First-principles data

formula; symmetry; system; method; remark; volume [Å³/atom]; lab value
Ba1 Br1 Sb1 Sr1; R3m; -; DFT (PBEsol); -; 37.9; -
Al1 Cu1 Ni1; Imma; -; MACE-MPA-0 (machine-learned potential); -; 12.7; -
Ca1 Fe1 Ra1 S6 Sr1; F-43m; AFM stacking of FM (001) layers; DFT (PBEsol); -; 22.7; -
Fe6 Ga1 Ta1; P4/mmm; -; DFT (PBEsol); -; 12.0; -
CdO; Fm-3m; +2% biaxial strain in the (110) plane; HSE06 hybrid DFT; -; 13.3; unstrained CdO (Fm-3m): volume = 12.94 Å³/atom (diffraction)
NbCu6Al5; Cmmm; -; PET-MAD-S 1.6 (machine-learned potential); doubtful: it relaxed to a cell whose proportions differ from the given one's by over 8%; 13.4; -
Au1 Ni1; Pm-3m; -; MACE-MPA-0 (machine-learned potential); -; 14.5; -
Ca2 Cu6 P5; I4/mmm; under biaxial strain of -2.4% in the (001) plane; r2SCAN meta-GGA; -; 14.6; -
Cl1 Lu1 O4 Sb2; P4/mmm; -; r2SCAN meta-GGA; -; 15.3; -
Cs2 O4 U1; Cmmm; uniaxial [100] strain of +1%; PET-OMat-S (machine-learned potential); -; 27.6; -
Cr3Fe; P63/mmc; -; DFT (PBEsol); -; 11.0; -
Cu4 Fr3 Rb1; Pmmm; under biaxial strain of +1% in the (001) plane; HSE06 hybrid DFT; -; 44.2; -
Br5 Cl1 Ti2; Amm2; -; r2SCAN+D3(BJ); -; 27.5; -
C3 Mo1 Ta1 Ti2; P-1; under biaxial strain of -0.5% in the (010) plane; DFT (PBEsol); -; 11.4; -
As1 Mg2 P3 Sn2; C2; -; DFT-LDA; -; 25.1; -
Cs1 La1 O6 Rb1 Ru1; F-43m; -; MACE-MPA-0 (machine-learned potential); -; 16.4; -
Pt5 Se6 Te4; P-3m1; -; rVV10; -; 23.5; -
Cs3 Er1 O8 V2; P-3m1; -; DFT (PBEsol); -; 18.6; -
InGa3BAs5; R3m; at 8 GPa; DFT (PBEsol); -; 20.0; -
Br6 Cs2 Po1; Fm-3m; -; DFT (PBEsol); -; 36.6; volume = 36.87 Å³/atom (diffraction)
Au6 La1 Si2; P4/mmm; under biaxial strain of +1.6% in the (001) plane; r2SCAN+rVV10; -; 18.6; -
TaNbV2GeSi; Pm; -; r2SCAN meta-GGA; -; 14.9; -
C1 Ta1 Ti2; P6_3/mmc; under 5 GPa pressure; PET-MAD-S 1.6 (machine-learned potential); -; 13.9; -
tetragonal CaTiO3; -; uniaxial [100] strain of +2.4%; HSE06 hybrid DFT; -; 11.3; unstrained CaTiO3 (I4/mcm): volume = 11.76 Å³/atom (298 K, diffraction)